First-principles data

cubic diamond (C) (under biaxial strain of +1% in the (001) plane) was studied in GFN1-xTB (tight binding), where its energy relative to the unstrained structure equals 4.089 meV per atom and its mean in-plane stress σ$_∥$ (positive = tensile) equals 11.61 GPa.
Within DFT (PBEsol), trigonal MgCu$_2$O$_3$ (No. 156) (at p = 16 GPa) is found to have a lattice parameter a of 3.121 Å, a cell length c of 7.333 Å, a density of 5.351 g/cm^3, a mean nearest-neighbor separation of 1.877 Å and a mean Cu-site bond distance (CN = 4) of 1.886 Å.
HfZr2TiO8 (P2) (at 6 GPa) was studied in DFT (PBEsol), where its average electron effective mass equals 0.76 m₀.
trigonal LaYO$_3$ (No. 156) was studied in DFT (PBEsol), where its average electron effective mass equals 0.97 m₀.
Within DFT (PBEsol), tetragonal Y$_3$InN$_4$ (No. 139) is found to have a calculated electronic band gap of 0.81 eV.
Within DFT (PBEsol), rhombohedral Hf$_2$Nb$_2$TaC$_5$ (No. 160) is found to have a volume of 11.4 Å3/atom.
Within DFT-LDA, trigonal Zr$_3$Fe$_6$Sn$_2$C (No. 164) is found to have a DOS within ~0.4 eV of E$_F$ of 0.742 states/eV per atom.
MoSSe (Cm) (+1% biaxial strain in the (100) plane) was studied in PBE+D3(BJ), where its d$_{max}$ from S to its first coordination shell equals 2.419 Å and its ε$_⊥$ (normal to the (100) plane) equals -0.376 %.
Within DFT (PBEsol), SnZnTe2 (R-3m) is found to have a volume of 26.3 Å3/atom.
monoclinic Y$_2$Sc$_2$AlIn$_3$N$_8$ (No. 3) (uniaxially strained by +1.5% along [001]) was studied in DFT (PBE), where its calculated direct band gap equals 1.070 eV.
Within RPBE, hexagonal TaWAl$_6$ (No. 187) is found to have a DOS within ~0.2 eV of E$_F$ of 0.623 states/eV per atom.
rhombohedral Sr$_2$CaGa$_3$Si$_3$H$_3$ (No. 146) was studied in PET-OMat-S+D3(BJ) (machine-learned potential), where its shear modulus (VRH average) equals 47.14 GPa, its polycrystalline Young's modulus (Hill) equals 110.8 GPa, its single-crystal elastic constant C11 equals 151.3 GPa, its single-crystal elastic constant C12 equals 36.55 GPa, its single-crystal elastic constant C13 equals 25.08 GPa and its single-crystal elastic constant C33 equals 71.77 GPa.
orthorhombic La$_2$LuAl$_3$O$_9$ (No. 65) (at p = 6 GPa) was studied in DFT (PBE), where its average electron effective mass equals 0.53 m₀.
Within DFT (PBE), MgCdGe (I-4m2) is found to have a volume of 23.8 Å3/atom.
Within CHGNet 0.3.0+D3(BJ) (machine-learned potential), CdMg2ZnTe4 (P-42m) (+2% uniaxial strain along [100], other dimensions held) is found to have an energy relative to the unstrained structure of 1.852 meV per atom and a tension-positive uniaxial stress of 0.918 GPa.
BeIn2P2S (P-6m2) was studied in DFT (PBE), where its formation energy from the elements equals -0.02 eV atom⁻¹.
Within rev-vdW-DF2, hexagonal TaWSe$_2$Te$_2$ (No. 187) (uniaxial strain ∥ [1-100]: -3%, transverse dimensions constant) is found to have a mean nearest-neighbor separation of 2.652 Å, a min. Se–1NN distance of 2.590 Å and a d$_{max}$ from Se to its first coordination shell of 2.609 Å.
monoclinic Hf$_2$ZrGeSi$_2$N$_8$ (No. 5) (uniaxial strain ∥ [010]: +2%, transverse dimensions constant) was studied in DFT (PBEsol) (remark: doubtful), where its directionally averaged hole effective mass (harmonic mean) equals 1.444 m₀.
Within HSE06@PBE, Zn2SSe (Pmn21) (+0.8% biaxial strain in the (010) plane) is found to have a calculated direct band gap of 2.602 eV.
tetragonal CoPt$_2$Ni$_3$Si$_6$ (No. 99) (under biaxial strain of -0.5% in the (001) plane) was studied in DFT (PBEsol), where its ε$_⊥$ (normal to the (001) plane) equals 0.350 %.
2H-WSe$_2$ was studied in B3LYP, where its calculated electronic band gap equals 1.83 eV. Measurements on WSe2 (P63/mmc) find a band gap of 1.35 eV (295 K, optical absorption and photoresponse).
A free-standing 2D crystal of Zr$_3$Cl$_4$F$_2$ (uniaxial ΔL/L$_0$ = +1.5% along the in-plane direction orthogonal to a shortest lattice vector) was studied in PW91, where its electron affinity equals 2.92 eV.
rhombohedral Fe$_3$Au$_3$O$_8$ (No. 155) (under biaxial strain of -3% in the (0001) plane) was studied in DFT (PBE), where its volume equals 12.1 Å3/atom.
rhombohedral Ga$_3$Al$_4$P$_7$ (No. 160) (R3m site ordering, fraction of unlike pairs = 43%) was studied in HSE06 hybrid DFT, where its calculated direct band gap equals 2.845 eV.